Simulation summary

compound & symmetry & system & theory & remark & result & measured \\
\hline
lithium magnesium gallium oxide (LiMg₆GaO₈) & P4/mmm & +1% strain applied along the [110] axis & MS2 & - & conduction-band effective mass 0.42 m_0 & - \\
CdZnSSe & P3m1 & under an applied pressure of 6 GPa & LDA & without LO-TO splitting & ω_max(Γ) 318 cm^-1 & - \\
ordered In₀.₁₂₅Ga₀.₈₇₅Se & P3m1 & -4.5% biaxial strain in (0001), no Poisson relaxation & HSE06@PBE & - & calculated smallest direct gap 2.266 eV & - \\
tantalum niobium molybdenum arsenide (TaNbMo₂As₄) & Pm & under biaxial strain of -3.6% in the (001) plane & PET-OMat-S (machine-learned potential) & - & energy difference ΔE with respect to the unstrained lattice 30.60 meV per atom; average in-plane stress (tensile positive) -7.888 GPa & - \\
tungsten chromium oxide (WCrO₆) & P4/mmm & - & PET-OMat-S (machine-learned potential) & - & Voigt–Reuss–Hill shear modulus 98.54 GPa; Young's modulus (Voigt–Reuss–Hill average) 239.8 GPa; C11 441.5 GPa; C12 15.34 GPa; C13 0.77 GPa; C33 361.7 GPa & - \\
ordered Ga₀.₇₅Al₀.₂₅As & Pmm2 & under biaxial strain of -1% in the (100) plane & PBE & - & hole effective mass m_h* harmonically averaged over directions 0.099 m_0; energy difference ΔE with respect to the unstrained lattice 2.138 meV per atom; average in-plane stress (tensile positive) -1.419 GPa & - \\
SiSn & Pmm2 & - & PBEsol & - & unit-cell parameter a 4.183 Å; unit-cell parameter b 4.256 Å; lattice parameter c 18.02 Å; density 4.560 g/cc; mean distance to the closest neighbouring atom 2.549 Å; minimum nearest-neighbour distance for Sn 2.584 Å & - \\
zirconium telluride (ZrTe₂) & - & 2D sheet & PBE & - & work function Φ 4.9 eV & - \\
NbIrGe & Pnma & -0.75% biaxial strain in the (001) plane & PBE & - & distance from germanium to the furthest atom in its first coordination sphere 2.812 Å; perpendicular strain ε_⊥ along the (001) normal 0.624 % & - \\
SrCaTi2O6 & P4/mmm & - & PBEsol & - & calculated energy band gap 1.9 eV & - \\
strontium manganese fluoride (SrMn₂F₈) & I422 & - & r²SCAN & - & largest single-site spin moment (m_max) 3.750 μB & - \\
Ba2OsAlSe6 & Fm-3m & - & MACE-MPA-0 (machine-learned potential) & - & volume 26 Å3/atom & - \\
BeZnSeTe & Pmm2 & - & HSE06 & - & calculated smallest direct gap 2.251 eV & - \\
LiNbO3-type MgSiO₃ & - & under biaxial strain of -2.4% in the (0001) plane & r²SCAN & - & conduction-band effective mass 0.45 m_0 & - \\
Cd2SSe & I212121 & +2% biaxial strain in the (001) plane & LDA & - & hole effective mass m_h* harmonically averaged over directions 0.124 m_0 & - \\
CSi7 & R3 & - & PET-OMAD-S (machine-learned potential) & - & volume 15 Å3/atom & - \\
PbGe7 & Pmm2 & - & PBE & - & DOS within ~0.2 eV of E_F 0.093 states/eV per atom & - \\
1T-TiSe₂ & - & - & PBE+D3(BJ) & - & DOS within ~0.2 eV of E_F 0.312 states/eV per atom; ⟨v_F⟩ 4.180 10⁵ m/s & - \\
ordered Mo₀.₅W₀.₅N & P-6m2 & - & PBE & - & DOS within ~0.2 eV of E_F 0.529 states/eV per atom & - \\
chromium boride (CrB) & Pnma & - & PBEsol & - & volume 8 Å3/atom & CrB (Cmcm): volume = 8.50 Å³/atom (diffraction) \\
WC-type NbN & - & -0.5% strain applied along the [0001] axis & LDA & without LO-TO splitting & ω_max(Γ) 568 cm^-1 & - \\
HfNb2TiO8 & Cmm2 & +3% uniaxial strain along [001] & LDA & doubtful & DOS within ~0.4 eV of E_F 0.573 states/eV per atom & - \\
GaAlAsSb & Pmm2 & - & HSE06@PBE & - & calculated smallest direct gap 0.903 eV & - \\
In₂Ga₂Se₃Te & P3m1 & - & PBE+D3(BJ) & - & unit-cell parameter a 3.976 Å; lattice parameter c 16.55 Å; density 5.377 g/cc; mean distance to the closest neighbouring atom 2.612 Å & - \\
zirconium vanadium nitride (Zr₂VN₃) & P-3m1 & with the lattice vectors of Zr₂NbN₃ & WC & - & DOS within ~0.2 eV of E_F 0.656 states/eV per atom; spin polarization near the Fermi level 43.41 %; largest single-site spin moment (m_max) 0.978 μB & - \\
lutetium iron chromium oxide (LuFeCrO₄) & R3m & - & MS2 & - & DOS within ~0.2 eV of E_F 0.476 states/eV per atom; spin polarization near the Fermi level -50.42 %; largest single-site spin moment (m_max) 3.791 μB & - \\
indium gallium aluminum sulfide (In₂GaAlS₆) & R3 & - & r²SCAN & - & conduction-band effective mass 0.14 m_0 & - \\
Na₂Mg₅Sn₃ intermetallic & I4/mmm & - & PBEsol & - & volume 25 Å3/atom & - \\
niobium ruthenium nickel silicide (NbRuNiSi₂) & I-4m2 & - & PET-OMat-S (machine-learned potential) & without LO-TO splitting & ω_max(Γ) 516 cm^-1 & - \\
zinc-blende GaAs & F-43m & -2% strain applied along the [001] axis & PBE & - & energy difference ΔE with respect to the unstrained lattice 2.200 meV per atom; axial stress under uniaxial loading (tensile positive) -1.427 GPa & - \\
W4S7Te & Cm & +1.6% uniaxial strain along [100] & PBE+D3(BJ) & - & unit-cell parameter a 11.23 Å; unit-cell parameter b 6.365 Å; lattice parameter c 6.513 Å; density 8.077 g/cc; mean distance to the closest neighbouring atom 2.433 Å; minimum first-shell coordination distance d_min of Te 2.705 Å & - \\
HfGeO₄ & P-4m2 & - & SevenNet-l3i5 (machine-learned potential) & - & frequency of the lowest Γ-point optical mode (negative values denote imaginary frequencies) -79.59 cm^-1 & - \\